r2SCAN meta-GGA run on rhombohedral ordered Hf0.2Ti0.8C [R-3m], +3% strain applied along the [11-20] axis finished: near-Fermi-level density of states (DOS, window half-width ≈ 0.2 eV) = 0.136 states/eV per atom, strain energy Es = 13.02 meV/atom, uniaxial stress σ (positive in tension) = 12.82 GPa
DFT (PBEsol) run on Co4Al3Si [P4/mmm], at 2.5 GPa finished: V/N = 11 A^3/atom
EAM (force field) run on orthorhombic Ag7Cu [Pmmm] finished: modulus of rigidity (Hill average) = 31.59 GPa, aggregate Young's modulus Y (VRH) = 86.49 GPa, E − E(P4/mmm) = 5.53 meV/atom, Poisson's ratio from the Hill-averaged bulk and shear moduli = 0.369, longitudinal acoustic velocity (polycrystalline average) = 3.838 km s⁻¹, transverse sound velocity vt of the polycrystalline aggregate = 1.749 km s⁻¹
LAK run on cubic IrSn2 [Fm-3m] finished: ΔEf = -0.3 eV atom⁻¹
DFT (PBEsol) run on trigonal lanthanum lutetium oxide (LaLuO3) [P3m1] finished: bulk elastic modulus = 136 GPa
DFT (PBEsol) run on Y2CoWO6 [R-3] (remark: doubtful) finished: magnetic moment per atom = 0.3 Bohr magnetons per atom
PET-MAD-S 1.6+D3(BJ) (machine-learned potential) run on ZnWO4 [P2/c], +1% biaxial strain in the (010) plane finished: strain energy Es = 1.732 meV/atom, mean in-plane stress σ∥ (positive = tensile) = 2.531 GPa
EAM (force field) run on monoclinic Ti4Mo3 [Cm], at p = 10 GPa finished: V/N = 16 A^3/atom
r2SCAN meta-GGA run on orthorhombic Ti2Pd2GaSb [Ama2], at p = 2.5 GPa finished: V/N = 18 A^3/atom
r2SCAN meta-GGA run on orthorhombic Ta7In [Cmmm], at p = 3 GPa finished: near-Fermi-level density of states (DOS, window half-width ≈ 0.2 eV) = 0.743 states/eV per atom
rVV10 run on orthorhombic samarium disulfide (SmS2) [Pbcm] finished: V/N = 23 A^3/atom
DFT-LDA run on orthorhombic Nb2WReS8 [Pmm2] finished: calculated VBM–CBM gap = 0.0 eV
HSE06+BSE run on triclinic C9H5N [P-1], +1.5% (001) biaxial strain finished: lowest direct exciton binding energy = 1.821 eV, excitation energy of the lowest-lying bright excitonic state = 2.545 eV
DFT (PBEsol) run on monoclinic Rb2PdPtO4 [C2], ordered Amm2 structure (remark: doubtful: it relaxed to a cell whose proportions differ from the given one's by over 8%) finished: V/N = 21 A^3/atom
r2SCAN meta-GGA run on monoclinic stannous sulfide (SnS) [P2_1/m] finished: V/N = 25 A^3/atom; vs measured: SnS (Pnma): volume 24.19 Å³/atom (diffraction)
HISS+SOC run on rhombohedral LaPdCuLi [R3m] finished: calculated VBM–CBM gap = 0.0 eV
r2SCAN meta-GGA run on In3Ga3PSb5 [Pm], +0.8% uniaxial strain along [001] finished: a-axis length = 7.621 Å, lattice parameter b = 4.401 Å, lattice parameter c = 10.90 Å, mass density = 5.419 g cm⁻³, mean nearest-neighbour (NN) spacing = 2.631 Å, smallest first-neighbour distance of gallium = 2.620 Å
TM run on tetragonal Co9ZnGa2 [P4/mmm], -4.5% (001) biaxial strain finished: maximum local spin moment = 1.667 μB
DFT (PBEsol) run on rhombohedral MnFeCo4Ga2 [R3m], under biaxial strain of +3.6% in the (11-20) plane, other dimensions fixed finished: near-Fermi-level density of states (DOS, window half-width ≈ 0.4 eV) = 0.685 states/eV per atom, near-EF spin polarization = 13.37 %, maximum local spin moment = 2.919 μB, strain energy Es = 40.90 meV/atom, mean in-plane stress σ∥ (positive = tensile) = 14.63 GPa
DFT-LDA run on triclinic C8H7BrS2 [P-1] finished: hole effective mass (harmonic mean over directions) = 2.501 m_0
rev-vdW-DF2 run on molybdic anhydride-II [P2_1/m], +3% strain applied along the [100] axis finished: strain energy Es = 4.044 meV/atom, uniaxial stress σ (positive in tension) = 3.271 GPa
DFT (PBEsol) run on tetragonal WIr4 [I4/m] finished: V/N = 14 A^3/atom
DFT (PBEsol) run on Pu2O2Se [P-3m1] finished: mass density = 11.42 g cm⁻³, mean nearest-neighbour (NN) spacing = 2.433 Å, a-axis length = 3.851 Å, lattice parameter c = 6.785 Å, average distance from the Se site to its 6 nearest neighbors = 2.951 Å; vs measured: a = 3.96, c = 6.98 Å (La2O3 type)
DFT (PBEsol) run on Mn3Pt4Ni [Cmmm], +3.6% uniaxial strain along [100] (remark: doubtful) finished: strain energy Es = 10.65 meV/atom